Computed values

| Crystal | Space group | Case | Theory | Remark | Result | lab value |
|---|---|---|---|---|---|---|
| gallium aluminum telluride Ga2AlTe3 | C2/m | uniaxial strain ε = -1.2% along [010] | r²SCAN+D3(BJ) | - | cell parameter a 17.89 Å; unit-cell parameter b 4.042 Å; unit cell dimension c 10.63 Å; calculated density 4.950 g/cc; mean nearest-neighbour distance 2.552 Å; minimum first-shell coordination distance d_min of Al 2.464 Å | - |
| Fe2CoNiPd4P4 | I-42m | - | r2SCAN | - | cell parameter a 5.088 Å; unit cell dimension c 11.61 Å; calculated density 8.602 g/cc; mean nearest-neighbour distance 2.225 Å; minimum first-shell coordination distance d_min of Co 2.166 Å; maximum distance from Co to its first-shell neighbors 2.166 Å | - |
| LaNbO4 | Cmc21 | - | r2SCAN | - | cell parameter a 3.947 Å; unit-cell parameter b 14.64 Å; unit cell dimension c 5.682 Å; calculated density 5.985 g/cc; mean nearest-neighbour distance 2.016 Å; average distance between La and its 9 nearest neighbours 2.615 Å | LaNbO4 (monoclinic, C2/c): density 5.906 g/cm³ (powder, X-ray density, XRD unit cell) |
| Cd3Hg3Se2Te4 | Cm | +2.4% uniaxial strain along [010] | r2SCAN | - | cell parameter a 16.71 Å; unit-cell parameter b 4.657 Å; unit cell dimension c 10.71 Å; calculated density 6.661 g/cc; mean nearest-neighbour distance 2.748 Å; minimum first-shell coordination distance d_min of Se 2.663 Å | - |
| sodium mercury telluride NaHgTe | C2/m | - | r2SCAN | doubtful: two programs disagree under PBEsol | cell parameter a 8.014 Å | - |
| CdZn3S3Te | P3m1 | at a pressure of 2 GPa | HSE06 | - | cell parameter a 4.001 Å; unit cell dimension c 13.16 Å; calculated density 4.845 g/cc; mean nearest-neighbour distance 2.393 Å; minimum first-shell coordination distance d_min of S 2.307 Å; maximum distance from S to its first-shell neighbors 2.522 Å | - |
| ordered Sn0.125Ge0.25Si0.625 | Pmm2 | -1.2% (100) biaxial strain | r2SCAN | - | cell parameter a 4.002 Å; unit-cell parameter b 3.935 Å; unit cell dimension c 11.16 Å; calculated density 3.820 g/cc; mean nearest-neighbour distance 2.403 Å; minimum first-shell coordination distance d_min of Ge 2.395 Å | - |
| ordered Hf0.5Zr1.5Pd | P4mm | - | r2SCAN | - | cell parameter a 3.318 Å; unit cell dimension c 10.81 Å; calculated density 9.280 g/cc; mean nearest-neighbour distance 2.888 Å; minimum first-shell coordination distance d_min of Zr 2.889 Å; maximum distance from Zr to its first-shell neighbors 3.770 Å | - |
| Sc2O2S | P-3m1 | +3% biaxial strain in the (0001) plane | r2SCAN | - | cell parameter a 3.647 Å; unit cell dimension c 6.128 Å; calculated density 3.622 g/cc; mean nearest-neighbour distance 2.225 Å; minimum first-shell coordination distance d_min of O 2.095 Å; maximum distance from O to its first-shell neighbors 2.165 Å | - |
| Mg2LaZn2 | I4/mmm | -1% biaxial strain in the (110) plane | r2SCAN | - | cell parameter a 4.366 Å; unit cell dimension c 11.90 Å; calculated density 4.659 g/cc; mean nearest-neighbour distance 2.768 Å; minimum first-shell coordination distance d_min of Mg 2.789 Å; maximum distance from Mg to its first-shell neighbors 3.115 Å | - |
| La4GePTe2 | P2/m | - | r2SCAN | - | cell parameter a 7.690 Å; unit-cell parameter b 4.447 Å; unit cell dimension c 7.897 Å; calculated density 5.947 g/cc; mean nearest-neighbour distance 3.109 Å; angle β between the conventional lattice vectors a and c 109.0 deg | - |
| AlBN2 | Pm | - | r²SCAN+rVV10 | - | cell parameter a 3.122 Å; unit-cell parameter b 2.782 Å; unit cell dimension c 4.423 Å; calculated density 2.904 g/cc; mean nearest-neighbour distance 1.529 Å; angle β between the conventional lattice vectors a and c 101.7 deg | - |
| antiperovskite La3InN | Pm-3m | - | r2SCAN | - | cell parameter a 5.141 Å; calculated density 6.667 g/cc; mean nearest-neighbour distance 2.783 Å; average distance between La and its 2 nearest neighbours 2.570 Å | a = 5.129 Å (powder X-ray diffraction), density 6.821 g/cm³ (cubic, calculated from X-ray lattice parameter) |
| MgLaAuP2 | P3m1 | - | r2SCAN | - | cell parameter a 4.238 Å; unit cell dimension c 6.976 Å; calculated density 6.459 g/cc; mean nearest-neighbour distance 2.640 Å | - |
| GaAl3N4 | C2/m | at 12 GPa | r2SCAN | - | cell parameter a 9.450 Å; unit-cell parameter b 2.849 Å; unit cell dimension c 4.936 Å; calculated density 5.246 g/cc; mean nearest-neighbour distance 1.998 Å; minimum first-shell coordination distance d_min of Ga 2.043 Å | - |
| TiSnSSe3 | P3m1 | at a pressure of 1.5 GPa | r²SCAN+rVV10 | - | cell parameter a 3.647 Å; unit cell dimension c 11.80 Å; calculated density 5.323 g/cc; mean nearest-neighbour distance 2.579 Å; mean distance between the titanium site and the 6 closest atoms 2.522 Å | - |
| bismuth indium sulfide BiInS3 | Cmc2_1 | - | r²SCAN+D3(BJ) | - | cell parameter a 4.061 Å; unit-cell parameter b 20.08 Å; unit cell dimension c 6.556 Å; calculated density 5.218 g/cc; mean nearest-neighbour distance 2.524 Å; average distance between Bi and its 6 nearest neighbours 2.819 Å | - |
| Ba2HfZrO6 | Fm-3m | at 10 GPa | HSE06 | - | cell parameter a 8.206 Å; calculated density 7.698 g/cc; mean nearest-neighbour distance 2.216 Å; minimum first-shell coordination distance d_min of Zr 2.061 Å; maximum distance from Zr to its first-shell neighbors 2.061 Å; (V − V0)/V0 -5.099 % | - |
| bismuthinite (Bi2S3) | - | uniaxial strain ε = -2.4% along [001] | r²SCAN+D3(BJ) | - | cell parameter a 11.44 Å; unit-cell parameter b 4.005 Å; unit cell dimension c 10.81 Å; calculated density 6.894 g/cc; mean nearest-neighbour distance 2.663 Å; minimum first-shell coordination distance d_min of Bi 2.617 Å | Bi2S3 (Pnma): a = 11.345, b = 3.994, c = 11.193 Å (diffraction, on the paper's own axes); unstrained Bi2S3 (bismuthinite, Pnma): density 6.78 g/cm³ |
| potassium sodium rhodium fluoride K2NaRhF6 | Fm-3m | - | PBEsol | - | cell parameter a 8.346 Å; calculated density 3.635 g/cc; mean nearest-neighbour distance 2.191 Å | a = 8.362 Å (powder, diffraction), density 3.57 g/cm³ (elpasolite, powder) |
| strontium selenide SrSe2 | C2/c | - | HSE06 | - | cell parameter a 9.598 Å; unit-cell parameter b 4.756 Å; unit cell dimension c 8.865 Å; calculated density 4.613 g/cc; mean nearest-neighbour distance 2.654 Å; average distance between Sr and its 8 nearest neighbours 3.203 Å | - |
| AuO2F6 | P-1 | at 4 GPa | r²SCAN+D3(BJ) | - | cell parameter a 4.743 Å; unit-cell parameter b 4.824 Å; unit cell dimension c 4.842 Å; calculated density 5.513 g/cc; mean nearest-neighbour distance 1.731 Å; minimum first-shell coordination distance d_min of O 1.134 Å | AuO2F6 (P-1): a = 4.933, b = 4.973, c = 5.006 Å (diffraction, on the paper's own axes) |
| InAu2Sb | R-3m | - | r2SCAN | - | cell parameter a 4.182 Å; unit cell dimension c 18.13 Å; calculated density 11.44 g/cc; mean nearest-neighbour distance 2.848 Å | - |
| InGa2P2As | I-4m2 | at 6 GPa | r2SCAN | - | cell parameter a 3.913 Å; unit cell dimension c 16.71 Å; calculated density 5.077 g/cc; mean nearest-neighbour distance 2.368 Å; minimum first-shell coordination distance d_min of In 2.479 Å; maximum distance from In to its first-shell neighbors 2.479 Å | - |